Simulation summary

Compound, Space group, Case, Theory, "Theoretical direct gap E_g,dir [eV]", experiment
Bi3SbTe6, Pm, -, HSE06, 0.551, -
BiSbTe3, C2/m, "sheet, 2 layers", HSE06@PBE, 0.847, -
A-type Y2O3(0001), -, 5.9 Å thick, GGA-PBE, 4.057, bulk Y2O3 (Ia-3): band gap = 5.7 eV
MgCd2Zn3O6, -, "(10-10) film, about 10 Å thick ({11-20} on the underlying hexagonal axes), with Hg for the outermost Cd", HSE06@PBE, 2.598, -
LiSbF2Br2, Pmn21, "(100) surface, 5.9 Å film", PBE0@PBE, 4.042, -
ZnTeO4, Pnma, -, r²SCAN, 1.541, -
InGaS3(10-10), "R32, No. 155", 7.4 Å thick, HSE06@PBE, 2.430, bulk InGaS3 (P61): band gap = 2.73 eV (imaging spectroscopic ellipsometry)
ordered Sr0.5Ca0.5O(11-20), "P-6m2, No. 187", 6.8 Å thick, GGA-PBEsol, 1.080, -
Li3As(110), "Fm-3m, No. 225", 15.2 Å thick, vdW-DF, 1.253, -
NaCl, -, "(001) film, thickness ~14 Å, K replacing the outermost Na atoms", HSE06@PBE, 5.858, -
alpha-Bi2O3, P21/c, -, LDA, 2.422, "Bi2O3 (β, tetragonal, P-421c): band gap = 2.58 eV"
Cs2TiCl6, Fm-3m, -, revTPSS, 2.432, -
H4SnN2F2, "C2/m, No. 12", "sheet, 2-layer slab", rev-vdW-DF2, 3.286, -
GeSc2Se2Te2(010), "Imm2, No. 44", 8.5 Å thick, GGA-PBEsol, 0.682, -
4H-SiC(10-10), "P63mc, No. 186", "8.0 Å slab, dangling bonds saturated with H", GGA-PBEsol, 2.722, "bulk SiC (cubic, F-43m): smallest direct gap = 6.0 eV (300 K)"
antifluorite K2O(110), -, 11.2 Å thick, GGA-PBE, 1.153, -